Simulation summary

orthorhombic HfO6PbSrTi in No. 25 / SevenNet-l3i5 (machine-learned potential) (remark: doubtful: the cell and its end members may not have kept one structure) / excess enthalpy over a mechanical mixture of P4mm Pb2HfTiO6 and P4mm Sr2HfTiO6 2.778 meV atom⁻¹
orthorhombic Co2MoNb3 in No. 42 / PBE / density of states within about 0.2 eV of the Fermi energy 0.939 states/eV per atom
YScIn2N4 in Cm / PBE (remark: doubtful: it includes the strain energy of another functional's geometry) / ΔEf -0.75 eV/atom
rock-salt HfN in Fm-3m, C substituting for N, 1 in 16 / r²SCAN (remark: doubtful: it includes the strain energy of another functional's geometry) / substitution energy 1.08 eV
tetragonal HfO8Si2Zr in No. 119, neutral H_i center, 36-atom supercell, referenced to the pure elements / PBE (remark: doubtful) / defect formation energy 3.06 eV
WSeS, As substituting for Se in a sheet, 14.3% As / HSE06 / calculated electronic gap between occupied and empty levels 0.000 eV
orthorhombic HfO4Sn in No. 65, (100)-oriented surface, 6.8 Å thick / r²SCAN / mean NN distance 1.997 Å / film thickness (nucleus to nucleus) 6.301 Å / shortest interatomic distance d_min 1.946 Å
tetragonal GeMoSi in No. 107, (110)-oriented surface, 9.2 Å thick / BLYP / calculated VBM–CBM gap 0.00 eV
LaYAl6 in P-6m2, (11-20) surface, 16.1 Å film / r²SCAN / density of states within about 0.2 eV of the Fermi energy 0.395 states/eV per atom
tetragonal O6Pb2TiZr in No. 99, F_O center (next to 1 Zr), 1/24 substitution / SevenNet-l3i5 (machine-learned potential) / substitution energy -0.90 eV
orthorhombic AgCa in No. 63 / PET-MAD-S 1.6 (machine-learned potential) / V/N 26.8 Å^3/atom [experiment: volume = 27.05 Å³/atom (diffraction)]
monoclinic CO6Si2 in No. 5 / MACE-MPA-0 (machine-learned potential) / G_VRH 68.38 GPa / Young's modulus (Voigt–Reuss–Hill average) 163.6 GPa
SSe7Sn2Ta2, two-dimensional (2D) nanosheet / PBEsol (remark: doubtful) / workfunction 5.23 eV
stishovite (SiO2) in P42/mnm, (001) surface, 6.7 Å film / PBE (remark: doubtful: it includes the strain energy of another functional's geometry) / γ_surf 2.63 J/m² [experiment: SiO2 (amorphous, fused silica): mean surface energy = 0.3 J/m² (approximate, solid-vapour)]
Ag3Cu3In2 in Pmm2 / optB88-vdW / ΔEf 0.21 eV/atom
monoclinic Al4Li9 in No. 12, (001)-oriented surface, 15.5 Å thick / r²SCAN+D3(BJ) / density of states within about 0.2 eV of the Fermi energy 0.233 states/eV per atom
2H-AlCuO2, neutral Cu_Al center, 32-atom supercell, referenced to the pure elements / PBEsol / defect formation energy 6.54 eV
monoclinic AlGa2P3 in No. 8, Se_P center (next to 1 Al and 3 Ga), 1/15 substitution / PBEsol (remark: doubtful: it includes the strain energy of another functional's geometry) / substitution energy 0.67 eV
cubic MgO6ReSr2 in No. 225 / PW91 (remark: doubtful) / density of states within about 0.4 eV of the Fermi energy 0.346 states/eV per atom / spin polarization near EF 40.24 %
tetragonal Na4S4Sn in No. 114, (001)-oriented surface, 13.9 Å thick / LDA / calculated VBM–CBM gap 1.95 eV [experiment: bulk Na4S4Sn (tetragonal, second modification): band gap = 3.25 eV]
rock-salt PbTe in Fm-3m, neutral Te vacancy, 32-atom cell / LDA / calculated electronic gap between occupied and empty levels 0.049 eV
trigonal Co2Ru in No. 164, (0001)-oriented surface, 6.2 Å thick / PBE (remark: doubtful) / density of states within about 0.2 eV of the Fermi energy 1.671 states/eV per atom
orthorhombic ordered InP0.25As0.75 in No. 25 / PBE / calculated VBM–CBM gap 0.00 eV
Ga2AlPAs2 in P3m1 / PBEsol / calculated VBM–CBM gap 1.02 eV